CaLaCuSe2S [Cmcm, #63] was studied in r²SCAN, where its modulus of elasticity in shear equals 25.6 GPa, its elastic modulus (E) equals 66.2 GPa, its ν equals 0.29, its mass density equals 4.99 g/cc, its incompressibility K equals 52.7 GPa and its universal anisotropy index A^U equals 0.80. intermetallic LaMgAg2 [R-3m, #166] was studied in r²SCAN, where its modulus of elasticity in shear equals 20.7 GPa, its elastic modulus (E) equals 55.4 GPa, its ν equals 0.33, its mass density equals 6.54 g/cc, its incompressibility K equals 54.1 GPa and its universal anisotropy index A^U equals 0.56. Within r²SCAN, yttrium copper germanide (YCuGe) [P63/mmc, #194] is found to have a modulus of elasticity in shear of 59.8 GPa, an elastic modulus (E) of 149 GPa, a ν of 0.24, a mass density of 6.51 g/cc, an incompressibility K of 92.4 GPa and a universal anisotropy index A^U of 0.44. Ti5Co4Cu [P4/mmm] was studied in r²SCAN, where its modulus of elasticity in shear equals 79.1 GPa, its elastic modulus (E) equals 203 GPa, its ν equals 0.28, its mass density equals 6.60 g/cc, its incompressibility K equals 155 GPa and its universal anisotropy index A^U equals 0.11. Within r²SCAN, HfTi2NiPd3As4 [Pm, #6] is found to have a modulus of elasticity in shear of 58.6 GPa, an elastic modulus (E) of 154 GPa, a ν of 0.32, a mass density of 8.69 g/cc, an incompressibility K of 140 GPa and a universal anisotropy index A^U of 0.21. Within r²SCAN, intermetallic Y2IrPtAl4 [Amm2, #38] is found to have a modulus of elasticity in shear of 54.1 GPa, an elastic modulus (E) of 138 GPa, a ν of 0.28, a mass density of 7.32 g/cc, an incompressibility K of 99.3 GPa and a universal anisotropy index A^U of 0.66. Ti3CSb [Cmcm, #63] was studied in r²SCAN, where its modulus of elasticity in shear equals 74.0 GPa, its elastic modulus (E) equals 190 GPa, its ν equals 0.28, its mass density equals 6.03 g/cc, its incompressibility K equals 138 GPa and its universal anisotropy index A^U equals 1.3. Within r²SCAN+rVV10, C4H8Br4O2Sn [Pbcn, #60] is found to have a modulus of elasticity in shear of 7.4 GPa, an elastic modulus (E) of 19.2 GPa, a ν of 0.30, a mass density of 3.24 g/cc, an incompressibility K of 15.3 GPa and a universal anisotropy index A^U of 0.25. When Ru3Sn7 (Im-3m) is measured, the bulk modulus is 118.1 GPa (powder, synchrotron X-ray diffraction in a diamond anvil cell below 8 GPa). intermetallic Ru3Sn7 [Im-3m, #229] was studied in r²SCAN, where its modulus of elasticity in shear equals 34.0 GPa, its elastic modulus (E) equals 93.2 GPa, its ν equals 0.37, its mass density equals 9.08 g/cc, its incompressibility K equals 120 GPa and its universal anisotropy index A^U equals 1.4. aluminum vanadium oxide (Al4VO7) [Cmcm, #63] was studied in r²SCAN+U, where its modulus of elasticity in shear equals 58.6 GPa, its elastic modulus (E) equals 153 GPa, its ν equals 0.31, its mass density equals 3.27 g/cc, its incompressibility K equals 126 GPa and its universal anisotropy index A^U equals 0.41. Within r²SCAN, intermetallic YNi3CuAl [P2/m, #10] is found to have a modulus of elasticity in shear of 68.1 GPa, an elastic modulus (E) of 176 GPa, a ν of 0.29, a mass density of 6.96 g/cc, an incompressibility K of 141 GPa and a universal anisotropy index A^U of 0.11. Within r²SCAN, Ba5HfN4F2 [Amm2, #38] is found to have a modulus of elasticity in shear of 21.0 GPa, an elastic modulus (E) of 56.3 GPa, a ν of 0.34, a mass density of 6.04 g/cc, an incompressibility K of 59.0 GPa and a universal anisotropy index A^U of 0.46. Within r²SCAN, intermetallic Zr3Ga7 [C2/m, #12] is found to have a modulus of elasticity in shear of 62.0 GPa, an elastic modulus (E) of 156 GPa, a ν of 0.26, a mass density of 7.24 g/cc, an incompressibility K of 106 GPa and a universal anisotropy index A^U of 0.24. Within r²SCAN, Y2Co2Ge2C [C2/m, #12] is found to have a modulus of elasticity in shear of 70.2 GPa, an elastic modulus (E) of 176 GPa, a ν of 0.25, a mass density of 6.70 g/cc, an incompressibility K of 117 GPa and a universal anisotropy index A^U of 0.66. calcium cobalt aluminum oxide (Ca2CoAlO5) [P1, #1] was studied in r²SCAN+U, where its modulus of elasticity in shear equals 68.8 GPa, its elastic modulus (E) equals 177 GPa, its ν equals 0.29, its mass density equals 3.86 g/cc, its incompressibility K equals 138 GPa and its universal anisotropy index A^U equals 0.12. Within r²SCAN, intermetallic SrYPt2 [P4/mmm, #123] is found to have a modulus of elasticity in shear of 33.7 GPa, an elastic modulus (E) of 88.4 GPa, a ν of 0.31, a mass density of 10.3 g/cc, an incompressibility K of 78.4 GPa and a universal anisotropy index A^U of 0.17.